Computed values

| crystal | space group | system | functional | result | measured |
|---|---|---|---|---|---|
| tetragonal NiAuIn4 | P4/mmm | - | SevenNet-0 (machine-learned potential) | volume 22.2 Å³ per atom | - |
| cubic HgTe | F-43m | external pressure of 2 GPa | LDA | volume 32.3 Å³ per atom | HgTe (F-43m) at ambient pressure: volume = 33.85 Å³/atom (diffraction) |
| cubic Ba2ZrTiSe6 | Fm-3m | - | BLYP | energy of formation -1.55 eV per atom | - |
| Au5Ag | Cmmm | +1% uniaxial strain along [010], other dimensions held | EAM (force field) | energy relative to the unstrained cell 0.922 meV/atom; uniaxial stress, positive in tension 1.725 GPa | - |
| rhombohedral SrCaAsCl | R3m | - | r²SCAN | energy of formation -1.93 eV per atom | - |
| Y2ScMg | P4mm | - | r2SCAN+SOC | density of states within about 0.2 eV of the Fermi level 1.369 states/eV per atom; mean Fermi velocity 1.957 10⁵ m/s | - |
| trigonal Hf2WS3Te3 | P3m1 | - | rVV10 | energy of formation -0.82 eV per atom | - |
| HfSeH2 | R3m | - | vdW-DF-cx | lowest optical phonon at the zone centre (negative if imaginary) 167.3 cm⁻¹ | - |